DFT results

DFT (PBE) gives Zn3Mo (Pm-3m, No. 221) (in the TiZn3 lattice) an average nearest-neighbour interatomic distance of 2.773 Å and a mean Mo-site bond distance (CN = 12) of 2.773 Å. DFT (PBEsol) predicts that ScB12 (Fm-3m, No. 225) ((110) plane strained biaxially by -0.75%) has a calculated density of 2.935 g cm⁻³, an average nearest-neighbour interatomic distance of 1.756 Å, a shortest bond length from B to its first coordination sphere of 1.667 Å, a first-shell B bond distance (max.) of 1.763 Å and an out-of-plane strain normal to (110) of 0.252 %. When unstrained ScB12 (cubic, Fm-3m) is measured, the density is 2.836 g/cm³ (X-ray density). MACE-MPA-0 (machine-learned potential) gives Ni2Pt2IrSi4 (P3m1, No. 156) a V/N of 15.0 Å³ per atom. r2SCAN meta-GGA predicts that NbHfCo4Si4 (Cmmm, No. 65) has a density of states within about 0.2 eV of the Fermi energy of 0.419 states/eV per atom. SevenNet-0+D3(BJ) (machine-learned potential) gives BeNaSb (P63/mmc, No. 194) ((0001) plane strained biaxially by -2.4%) a lowest zone-centre optic mode frequency (negative when imaginary) of 38.48 cm⁻¹. HSE03 predicts that a sheet of AsSbS3 has a computed E_g^dir of 1.393 eV. DFT (PBE) gives CoGe (Pm-3m, No. 221) (in the RuGe lattice) a bulk modulus of 89 GPa. r2SCAN meta-GGA predicts that LaSrAgTeO6 (F-43m, No. 216) (in the AgBaLaTeO6 lattice) has an average nearest-neighbour interatomic distance of 2.162 Å and a mean Sr-site bond distance (CN = 12) of 2.961 Å. HSE03 gives PdCeAs (P63/mmc, No. 194) a magnetic moment per atom of 0.34 Bohr magnetons per atom. PBE+D3(BJ) gives tetragonal PdBi2 ((001) plane strained biaxially by +2.4%) an out-of-plane strain normal to (001) of -2.705 %. PET-OMat-S (machine-learned potential) gives RuZrSi2 (P4/mmm, No. 123) a V/N of 15.2 Å³ per atom. PBE+D3(BJ) predicts that ordered In0.75Ga0.25Se0.75S0.25 (P3m1, No. 156) has a m_e* of 0.09 m_e. DFT (PBE) gives Mn3PtCu2Sb3 (P3m1) a magnetic moment per atom of 1.43 Bohr magnetons per atom. rev-vdW-DF2 predicts that ScBN2 (Aem2, No. 39) (in the GaBN2 lattice) has a computed E_g^dir of 1.036 eV. SevenNet-l3i5 (machine-learned potential) gives AlScY2O6 (R-3, No. 148) a bulk modulus of 141 GPa. DFT (PBEsol) predicts that Au2Ni5 (C2/m, No. 12) ((001) plane strained biaxially by -1%) has a density of states within about 0.2 eV of the Fermi energy of 1.747 states/eV per atom, a spin polarization near E_F of -78.12 % and a maximum local spin moment of 0.560 μB. DFT (PBEsol) gives B1 GaSb a formation energy from the elements of 0.03 eV/atom. Measurements on GaSb (F-43m) find a formation enthalpy of -41.9 kJ/mol. SevenNet-0 (machine-learned potential) predicts that Cd3Ca2As3 (P4mm, No. 99) (remark: doubtful: it relaxed to a cell whose proportions differ from the given one's by over 8%) has a formation energy from the elements of -0.44 eV/atom. DFT-LDA gives Al9Nb3Ti4 (P4/mmm, No. 123) ((001) plane strained biaxially by -3%) a density of states within about 0.4 eV of the Fermi energy of 0.639 states/eV per atom. DFT (PBEsol) predicts that Ti3VO8 (Cmmm) (-2.4% biaxial strain in the (100) plane) has a magnetic moment per atom of 0.08 Bohr magnetons per atom. DFT (PBE) gives VTiO3 (R3c, No. 161) a cell parameter a of 5.020 Å, a unit-cell parameter c of 14.19 Å, a calculated density of 4.722 g cm⁻³ and an average nearest-neighbour interatomic distance of 1.978 Å. DFT (PBE) predicts that WTi3CN3 (P3m1) (+0.5% uniaxial strain along [11-20]) has an average strain perpendicular to the loading direction of -0.094 %. DFT (PBE) predicts that ordered In0.5Al0.5N (P3m1, No. 156) (remark: doubtful: it includes the strain energy of another functional's geometry) has a formation energy from the elements of -0.51 eV/atom. DFT (PBEsol) gives Ni7PdCoFe3 (Pmm2, No. 25) ((001) plane strained biaxially by +0.75%) a first-shell Fe bond distance (max.) of 2.585 Å and an out-of-plane strain normal to (001) of -0.886 %.